DFT results

[HSE06+D3] ClMoNa₃O₄ in P4/nmm: calculated energy gap = 6.05 eV
[r2SCAN0] tetradymite-type Sb₂SeTe₂ in R-3m: calculated energy gap = 1.16 eV; vs observed: band gap = 0.34 eV (296 K, optical transmission)
[evGW0] monoclinic thallium gallium selenide, cell and ions relaxed in r2SCAN+rVV10: calculated energy gap = 2.39 eV; vs observed: band gap = 1.93 eV (indirect)
[SCAN] monoclinic dibarium titanate: calculated energy gap = 4.78 eV
[CAM-B3LYP] Cs₂PdSe₈ in I4₁/acd, cell and ions relaxed in r2SCAN+rVV10: calculated energy gap = 4.76 eV
[r2SCAN+rVV10] Ag₂GeIn₂Se₆ in Cc: calculated energy gap = 0.77 eV; vs observed: band gap = 1.62 eV (100 K, optical absorption edge)
[vdW-DF-cx] tetragonal AuCsI₃ perovskite: calculated energy gap = 0.34 eV; vs observed: band gap = 1.06 eV (powder, optical absorption edge)
[LC-ωPBE] Ni2Mo3O8 in P63mc, on the r2SCAN+U structure: calculated energy gap = 8.14 eV; vs observed: band gap = 1.7 eV (polar hexagonal A2Mo3O8 (kamiokite type), single crystal, optical transmittance)
[DD-r2SCANH with spin-orbit coupling] orthorhombic barium dibromide in Pnma, cell and ions relaxed in r2SCAN+rVV10: calculated energy gap = 6.42 eV
[PBE0] HT-lithium cobalt dioxide: calculated energy gap = 5.07 eV
[PBE0] InP₂Se₆Tl in P-1 (remark: it relaxed far from the starting structure): calculated energy gap = 3.05 eV
[HSE06] cubic zirconium(IV) oxide: calculated energy gap = 5.02 eV; vs observed: band gap = 5.7 eV (cubic)